## Al₃P₂As (C222)
PBEsol results
volume: 21.2 Å^3/atom

## Pt₂NiGe₂ (Amm2), +0.5% uniaxial strain along [100]
PBE results
volume: 15.6 Å^3/atom

## TaNbO₅ (Pm), -1% uniaxial strain along [100]
PBEsol results
volume: 13.7 Å^3/atom

## In₃Al₃P₃Sb₂As (Amm2)
PBE results
volume: 26.7 Å^3/atom

## Sn₄ZnS₅ (I4/mmm)
PBEsol results
volume: 23.0 Å^3/atom

## L12 Pt₃Mn (Pm3̄m), no spin
r2SCAN+rVV10 results
volume: 14.1 Å^3/atom
lab value: Pt3Mn (Pm-3m): volume = 14.83 Å³/atom (diffraction)

## Mo2SSe3 (P-6m2)
GFN1-xTB (tight binding) results
remark: doubtful: it relaxed to a cell whose proportions differ from the given one's by over 8%
volume: 19.6 Å^3/atom

## Fe₅Co₂Ni₃ (P2/m), -2% uniaxial strain along [010]
MEAM (force field) results
volume: 11.4 Å^3/atom

## Sn₂SiGeO₈ (Immm)
PBEsol results
volume: 10.4 Å^3/atom

## ordered In₀.₆Ga₀.₄P (I4̄m2), +1.2% uniaxial strain along [100]
PET-MAD-S 1.6 (machine-learned potential) results
volume: 23.6 Å^3/atom

## SnMgSSe (Pmm2)
PBEsol results
volume: 22.8 Å^3/atom

## SbNbCl₈ (C2/m), at 1 GPa
vdW-DF-cx results
volume: 25.4 Å^3/atom